{"formula": "NbAs2", "sg": "#12", "case": "+3% equibiaxial strain in (100)", "xc": "rev-vdW-DF2", "min. optical phonon freq. at Γ (imag. as negative) [cm^-1]": 116.8}
{"formula": "LaYCuZn", "sg": "#216", "xc": "mBEEF", "formation enthalpy [eV/atom]": -0.28}
{"formula": "Mg2Si2P3Sb", "sg": "C2", "xc": "QSGW", "theoretical direct gap Eg,dir [eV]": 1.821}
{"formula": "La2Ni8PtSi", "sg": "Immm", "xc": "SevenNet-0 (machine-learned potential)", "B0 [GPa]": 133}
{"formula": "chalcopyrite CuGaSe2", "case": "pressure: 4 GPa", "xc": "r2SCAN0", "theoretical band gap Eg [eV]": 2.49, "measured": "CuGaSe2 (chalcopyrite, I-42d) at ambient pressure: band gap = 1.67 eV (direct)"}
{"formula": "ordered Cu2ZrSe1.5S1.5", "sg": "#8", "xc": "SG4", "alloy formation enthalpy from the C2/m parent compounds Cu2ZrS3 and Cu2ZrSe3 [meV per atom]": 9.258}
{"formula": "InGaZnO4", "sg": "#160", "case": "+0.5% equibiaxial strain in (10-10)", "xc": "r2SCAN meta-GGA", "mean atomic volume [Å³ per atom]": 11.8}
{"formula": "Ti3C", "sg": "#167", "xc": "r2SCAN meta-GGA", "min. optical phonon freq. at Γ (imag. as negative) [cm^-1]": -72.26}
{"formula": "CrAg5", "sg": "Cmmm", "xc": "r2SCAN+rVV10", "net magnetization [μB per atom]": 0.00}
{"formula": "MnWPt10", "sg": "#12", "xc": "HSEsol", "remark": "not the ground state", "net magnetization [μB per atom]": 0.53}
{"formula": "Hf3CN2", "sg": "P-3m1", "xc": "HSE06 hybrid DFT", "DOS near EF (about ±0.2 eV) [states/eV per atom]": 0.223}
{"formula": "La2Ni2SiAs", "sg": "#187", "xc": "GGA-PBEsol", "B0 [GPa]": 104}
{"formula": "ordered Ir2PdIn2.5Ga0.5", "sg": "#139", "xc": "HSE06 hybrid DFT", "mean atomic volume [Å³ per atom]": 16.4}
{"formula": "Zr4Cu3In", "sg": "#123", "xc": "GGA-PBEsol", "min. optical phonon freq. at Γ (imag. as negative) [cm^-1]": 79.35}
{"formula": "ordered ZnS0.8Te0.2", "sg": "#160", "xc": "HSE06 hybrid DFT", "theoretical band gap Eg [eV]": 1.15}
{"formula": "SrTl2O2", "sg": "#166", "xc": "rev-vdW-DF2", "B0 [GPa]": 36}
{"formula": "NiSi2", "sg": "Fm-3m", "case": "+1.2% biaxial strain in the (111) plane", "xc": "r2SCAN meta-GGA", "min. optical phonon freq. at Γ (imag. as negative) [cm^-1]": 301.2, "phonon-induced electrical resistivity parallel to the basal plane at 300 K [micro-ohm cm]": 11.16, "phonon-induced electrical resistivity in the c direction at 300 K [micro-ohm cm]": 11.70, "total EPC strength λ": 0.265, "electron mean free path at 300 K [nm]": 13.91, "measured": "unstrained NiSi2 (Fm-3m): resistivity = 50 μΩ cm (295 K), resistivity = 50 μΩ cm"}
{"formula": "ordered Cd0.5Hg0.5Se0.75S0.25", "sg": "#5", "xc": "Stillinger-Weber (force field)", "mean atomic volume [Å³ per atom]": 27.1}
{"formula": "LaMoO4", "sg": "#15", "xc": "vdW-DF2", "DOS near EF (about ±0.4 eV) [states/eV per atom]": 0.333, "spin polarization near the Fermi level [%]": 68.54, "largest atomic spin magnetic moment [Bohr magnetons]": 0.691}
{"formula": "CdMgPt2Al", "sg": "#119", "xc": "r2SCAN meta-GGA", "DOS near EF (about ±0.2 eV) [states/eV per atom]": 0.210}
{"formula": "VMo5", "sg": "#65", "xc": "r2SCAN meta-GGA", "remark": "without LO-TO splitting", "highest Γ-point phonon frequency [cm^-1]": 294}
{"formula": "ZrTiSn", "sg": "P4/nmm", "xc": "GGA-PBEsol", "B0 [GPa]": 118}
{"formula": "Cs3RbCa4As2Sb2", "sg": "I4mm", "xc": "SevenNet-0+D3(BJ) (machine-learned potential)", "isotropic aggregate VS [km/s]": 1.279, "elastic-constant Debye temperature TD [K]": 126.7}
{"formula": "AlB2-type ScZn2", "xc": "HSE06 hybrid DFT", "DOS near EF (about ±0.2 eV) [states/eV per atom]": 0.487, "average vF [10⁵ m/s]": 6.396}